r2SCAN+rVV10 predicts that trigonal Pt3S2Se4 (P-3m1, No. 164) (+1.5% axial strain in the [11-20] direction) (remark: doubtful) has a DOS within ~0.2 eV of EF of 0.141 states/eV per atom.
DFT-PBE predicts that rhombohedral Co3NiSi4 (R3, No. 146) (+3% (0001) biaxial strain) (remark: doubtful) has an E_strained − E_unstrained of 22.64 meV atom⁻¹.
DFT-PBEsol gives Ga3AlAs2Sb2 (R3m) (remark: doubtful: it includes the strain energy of another functional's geometry) an enthalpy of formation of -0.18 eV atom⁻¹.
DFT-r2SCAN predicts that monoclinic In6P4SbAs (Cm, No. 8) has a lowest zone-center optical phonon frequency (negative if imaginary) of 47.56 cm^-1.
PET-OMat-S (machine-learned potential) gives CoPd2Si6 (P-3m1) a mean atomic volume of 15.0 Å3/atom.
DFT-PBE gives rhombohedral Hf5Al2C3 (R-3m, No. 166) (+0.5% (0001) biaxial strain) a DOS within ~0.2 eV of EF of 0.268 states/eV per atom, an E_strained − E_unstrained of 0.743 meV atom⁻¹ and a mean in-plane normal stress in the tension-positive convention of 1.742 GPa.
DFT (LDA) predicts that AlInO3 (R3c) has a theoretical band-gap energy of 2.60 eV.
DFT-PBEsol predicts that rhombohedral Au5Sb (R32, No. 155) (+0.8% (0001) biaxial strain) has a mean atomic volume of 18.2 Å3/atom.
revTPSS gives 3C-silicon carbide (F-43m, No. 216) a theoretical min. direct gap of 4.376 eV. In experiments on it, the smallest direct gap is 6.0 eV (3C, 298 K).
DFT-PBEsol predicts that monoclinic zirconium disulfide (ZrS2) (P21/c, No. 14) has a cell parameter a of 6.033 Å, a lattice parameter b of 6.339 Å, a length of lattice vector c of 6.292 Å, a ρ of 4.344 g/cm³, an average nearest-neighbor distance of 2.518 Å and a conventional unit-cell parameter β of 99.24 deg. Measurements on ZrS2 (phase not stated) find a density of 3.87 g/cm³ (hexagonal).
MACE-MPA-0 (machine-learned potential) predicts that rhombohedral YAl3O6 (R3, No. 146) (-2.4% axial strain in the [0001] direction) (remark: without LO-TO splitting) has a highest Γ-point phonon frequency of 749 cm^-1.
DFT-r2SCAN gives orthorhombic GeSiO4 (Cmmm, No. 65) (shear strain of +3% between the [001] and [010] directions) a static k value of 11.8.
DFT (LDA) predicts that hexagonal zirconium tribromide (ZrBr3) (P63/mcm, No. 193) (+2.4% (11-20) biaxial strain) (remark: doubtful) has a DOS within ~0.2 eV of EF of 0.471 states/eV per atom.
PBE+D3(BJ) predicts that rhombohedral silver indium sulfide (AgInS2) (R-3m, No. 166) has a lowest zone-center optical phonon frequency (negative if imaginary) of 71.93 cm^-1.
DFT (LDA) gives Mo3TiN4 (R-3m) an enthalpy of formation of -1.17 eV atom⁻¹.
PET-OMAD-S (machine-learned potential) predicts that AgInBi2 (Immm) (remark: without LO-TO splitting) has a highest Γ-point phonon frequency of 141 cm^-1.
PBE+D3 predicts that trigonal InGa2P3 (P3m1, No. 156) has a mean atomic volume of 22.4 Å3/atom.
DFT-PBEsol gives rhombohedral ferric oxide (Fe2O3) (R-3c, No. 167) (+0.5% (10-10) biaxial strain) a net spin moment of 0.40 μ_B/atom. When unstrained Fe2O3 (phase not stated) is measured, the saturation moment per atom is 0.48 μB (saturation moment at 0 K, printed per Fe atom, ferromagnetic form).
DFT-PBEsol gives tetragonal Sr2NbZrO6 (P4/mmm, No. 123) a mean atomic volume of 13.5 Å3/atom.
DFT (LDA) predicts that TaVTe2 (R-3m) has a theoretical band-gap energy of 0.00 eV.
GW (G0W0 from PBE) predicts that hexagonal lithium chloride (LiCl) (P63/mmc, No. 194) has a theoretical band-gap energy of 7.59 eV. Measurements on LiCl (NaCl structure, Fm-3m) find a band gap of 9.4 eV.
DFT-PBEsol gives tetragonal CsRbF2 (P4/mmm, No. 123) (remark: without LO-TO splitting) a highest Γ-point phonon frequency of 158 cm^-1.
LDA (VWN) predicts that Fe3Ni2 (Fmmm) has a DOS within ~0.2 eV of EF of 1.155 states/eV per atom, a near-EF spin polarization of -5.66 % and a maximum local spin moment of 2.304 μB. Experimentally, Fe0.6Ni0.4 (alloy, Fm-3m) has an ordered moment of 2.44 μB (polycrystal, for Fe, 298 K, disordered, neutron scattering).
PET-OMat-S (machine-learned potential) gives Ba2SrIrO6 (Fm-3m) (-2% uniaxial strain along [001]) (remark: not the ground state) a mean atomic volume of 16.0 Å3/atom. When unstrained Ba2SrIrO6 (R-3m) is measured, the volume is 15.63 Å³/atom (298 K, diffraction).